{"formula": "AuScMg2", "sg": "F-43m", "xc": "r2SCAN", "bulk resistivity at room temperature [μΩ-cm]": 26.5}
{"formula": "Ag2AlGaS2Te2", "sg": "P1", "xc": "BEEF-vdW", "ΔH_f [eV/atom]": -0.48}
{"formula": "AlTlCu2S3Se", "sg": "P1", "xc": "PBEsol0+SOC", "calculated minimum vertical band gap [eV]": 1.904}
{"formula": "Sc2N", "sg": "P63mc", "xc": "r²SCAN+D3(BJ)", "density of states within about 0.2 eV of the Fermi energy [states/eV per atom]": 0.695}
{"formula": "Ti4RuPd", "sg": "P4/mmm", "xc": "PET-OMat-S (machine-learned potential)", "elastic stiffness constant C44 [GPa]": 73.35, "Voigt-Reuss-Hill Poisson ratio ν_VRH": 0.307, "longitudinal wave speed c_L in a polycrystal [km/s]": 5.744, "aggregate shear-wave velocity V_S [km/s]": 3.031, "Debye temperature Θ_D from the average sound velocity [K]": 403.1}
{"formula": "PdTe3Se2", "sg": "P2/m", "xc": "PET-OMAD-S (machine-learned potential)", "bulk modulus B [GPa]": 44}
{"formula": "SrBaRbO6I", "sg": "R3", "xc": "DD-r²SCANH", "calculated minimum vertical band gap [eV]": 5.787}
{"formula": "Sc2O3", "sg": "R-3", "xc": "r2SCAN", "atomic volume [Å³/atom]": 12.4, "lab value": "Sc2O3 (Ia-3): volume 11.92 Å³/atom (diffraction)"}
{"formula": "Pt4MoV", "sg": "Pmmm", "xc": "HISS", "density of states within about 0.4 eV of the Fermi energy [states/eV per atom]": 0.423}
{"formula": "AlGaPSb", "sg": "P-4m2", "xc": "PBEsol", "remark": "without LO-TO splitting", "highest-frequency Γ mode without LO–TO splitting [1/cm]": 395}
{"formula": "GaIn2YN4", "sg": "Pm", "xc": "M11", "calculated minimum vertical band gap [eV]": 6.913}
{"formula": "MgPb2S2Se", "sg": "P-3m1", "xc": "OFR2", "harmonic average of the effective mass of holes over crystal directions [mₑ]": 0.249}
{"formula": "Ga3AlPAs3", "sg": "Amm2", "case": "+0.75% biaxial strain in the (001) plane", "xc": "PBEsol", "strain energy [meV atom⁻¹]": 0.903, "mean in-plane stress σ_∥ (positive = tensile) [GPa]": 0.867}
{"formula": "Ga5N2PAs2", "sg": "R3m", "xc": "r2SCAN", "density of states within about 0.2 eV of the Fermi energy [states/eV per atom]": 0.055}
{"formula": "LiRb2TeH", "sg": "P4/mmm", "xc": "HSE06", "ΔH_f [eV/atom]": -0.59}
{"formula": "AlB3Sb4", "sg": "Cm", "xc": "HSE06", "calculated band gap [eV]": 0.65}
{"formula": "Ca4AsS2Cl", "sg": "I4/mmm", "xc": "PBEsol", "ΔH_f [eV/atom]": -1.94}
{"formula": "TiCsO6Cl", "sg": "P312", "xc": "PBEsol", "elastic stiffness constant C33 [GPa]": 69.03, "elastic stiffness constant C44 [GPa]": 13.18, "Voigt-Reuss-Hill Poisson ratio ν_VRH": 0.328, "longitudinal wave speed c_L in a polycrystal [km/s]": 4.988, "aggregate shear-wave velocity V_S [km/s]": 2.523, "Debye temperature Θ_D from the average sound velocity [K]": 339.7}
{"formula": "Zn2Ba3P4", "sg": "C2/m", "xc": "HISS", "atomic volume [Å³/atom]": 25.7}
{"formula": "MgPb4S5", "sg": "R-3m", "case": "at a pressure of 0.5 GPa", "xc": "LAK", "calculated minimum vertical band gap [eV]": 1.317}
{"formula": "BaMg2As2O8", "sg": "R-3", "case": "at 6 GPa", "xc": "r²SCAN+D4", "atomic volume [Å³/atom]": 11.8}
{"formula": "Nb6C2O3N", "sg": "Cm", "xc": "PBEsol", "ΔH_f [eV/atom]": -1.34}
{"formula": "KAs4O6I", "sg": "P6/mmm", "xc": "r²SCAN0", "calculated band gap [eV]": 4.64}
{"formula": "GaNi2Mg", "sg": "P6_3/mmc", "xc": "PBEsol", "bulk modulus B [GPa]": 104}
{"formula": "CuLaSc2", "sg": "P4mm", "xc": "HSE06", "atomic volume [Å³/atom]": 24.7}
{"formula": "HfNbTa2Ge2", "sg": "Cmcm", "case": "at 2.5 GPa", "xc": "optB88-vdW", "density of states within about 0.4 eV of the Fermi energy [states/eV per atom]": 0.480}
{"formula": "ordered PtIn0.2Al0.8", "sg": "P4/mmm", "case": "fixed Rh5InAl4 cell", "xc": "LDA", "calculated band gap [eV]": 0.00}
{"formula": "ordered Ba2Sb0.5P0.5", "sg": "P4/mmm", "xc": "HSE06", "elastic stiffness constant C33 [GPa]": 56.34, "elastic stiffness constant C44 [GPa]": 8.64, "Voigt-Reuss-Hill Poisson ratio ν_VRH": 0.299, "longitudinal wave speed c_L in a polycrystal [km/s]": 3.112, "aggregate shear-wave velocity V_S [km/s]": 1.667, "Debye temperature Θ_D from the average sound velocity [K]": 159.8}
{"formula": "Nb2ZrN3", "sg": "P-6m2", "xc": "r2SCAN", "phonon-limited in-plane resistivity ρ_ab at room temperature [μΩ-cm]": 35.08, "phonon resistivity ρ_ph parallel to c at room temperature [μΩ-cm]": 80.29, "electron-phonon coupling strength λ": 0.400, "electronic MFP λ_e (T = 300 K) [nm]": 6.045}
{"formula": "SnZrYC", "sg": "P-3m1", "xc": "HSE06", "calculated band gap [eV]": 0.00}
{"formula": "CoPd2Al3", "sg": "P4/mmm", "xc": "HISS", "remark": "doubtful: it relaxed to a cell whose proportions differ from the given one's by over 8%", "net magnetization [Bohr magnetons per atom]": 0.27}
{"formula": "InCd2KSe4", "sg": "I-42m", "xc": "PBEsol", "remark": "doubtful: it relaxed to a cell whose proportions differ from the given one's by over 8%", "calculated minimum vertical band gap [eV]": 0.724}